Calculated properties

formula, symmetry, case, functional, remark, top zone-centre optical mode [cm⁻¹], measured
CoZn5O6, Cm, -, MACE-MPA-0 (machine-learned potential), not the ground state; without LO-TO splitting, 502, -
Ta2Si, I4/mcm, +2% biaxial strain in the (100) plane, r²SCAN, without LO-TO splitting, 414, -
GaInN2, No. 156, under biaxial strain of -1% in the (0001) plane, GGA-PBE, without LO-TO splitting, 629, -
CoFePt, No. 156, -, MACE-MPA-0 (machine-learned potential), without LO-TO splitting, 229, -
TiMo, Cmmm, "+3% uniaxial strain along [001], other dimensions held", EAM (force field), doubtful: it relaxed to a cell whose proportions differ from the given one's by over 8%; without LO-TO splitting, 263, -
B20 cobalt monogermanide, No. 198, -, vdW-DF, without LO-TO splitting, 288, -
As2Co2TiZr, No. 115, -, PET-OMat-S+D3(BJ) (machine-learned potential), without LO-TO splitting, 304, -
As2Ga4InP3, No. 8, -, PET-OMAD-S (machine-learned potential), without LO-TO splitting, 360, -
Ga5P3AsSb, Cm, -, GFN1-xTB (tight binding), without LO-TO splitting, 329, -
zincblende zinc sulfide, No. 216, under biaxial strain of -1% in the (001) plane, GGA-PBEsol, without LO-TO splitting, 286, "unstrained ZnS (F-43m): highest zone-centre phonon 277.5 cm⁻¹ (16 K, Raman scattering)"
α-magnesium, -, under uniaxial strain of +0.75% in the [11-20] direction, LDA, without LO-TO splitting, 267, "unstrained Mg (hcp, P63/mmc): highest zone-centre phonon 7.23 THz (290 K, Γ3+ mode, from force-constant fit to measured phonon data)"
silicon carbide (SiC), No. 156, under biaxial strain of -1.2% in the (10-10) plane, GGA-PBEsol, without LO-TO splitting, 949, "unstrained SiC (3-layer polytype, F-43m): highest zone-centre phonon 795 cm⁻¹ (Raman)"
CuPtSb, No. 216, -, GGA-PBE, without LO-TO splitting, 165, -
GeSi3, No. 10, under uniaxial strain of +0.5% in the [100] direction, Tersoff (force field), without LO-TO splitting, 526, "Si0.75Ge0.25 (diamond-type random alloy, Fd-3m): highest zone-centre phonon 502 cm⁻¹ (film, 300 K, Raman scattering)"
wurtzite GeSi, No. 186, under uniaxial strain of -1% in the [1-100] direction, PW91, without LO-TO splitting, 401, "Si0.5Ge0.5 (diamond-type random alloy, Fd-3m): highest zone-centre phonon 490 cm⁻¹ (film, 300 K, Raman scattering)"
MgO2Zn, No. 187, -, revPBE+D3(BJ), without LO-TO splitting, 522, -
ClCsI2Pb, No. 47, -, GGA-PBE, without LO-TO splitting, 91, -
AlAs3Sb2, No. 119, -, LDA, without LO-TO splitting, 348, -
CaO6PbZr2, No. 99, -, SevenNet-l3i5 (machine-learned potential), without LO-TO splitting, 750, -
CdO8Sc4Zn, No. 216, -, MACE-MPA-0+D3(BJ) (machine-learned potential), without LO-TO splitting, 641, -
FeMg3S8, No. 148, -, MACE-MPA-0 (machine-learned potential), without LO-TO splitting, 512, -
SnSi2Ge3, I-4m2, -, GFN1-xTB (tight binding), without LO-TO splitting, 340, -
HgZn3S4, P-4m2, -1.2% biaxial strain in the (001) plane, CHGNet 0.3.0 (machine-learned potential), without LO-TO splitting, 283, -
rock-salt ScN, Fm-3m, -3% biaxial strain in the (001) plane, LDA, without LO-TO splitting, 415, "ScN (Fm-3m): highest zone-centre phonon 340.7 cm⁻¹ (film, spectroscopic ellipsometry)"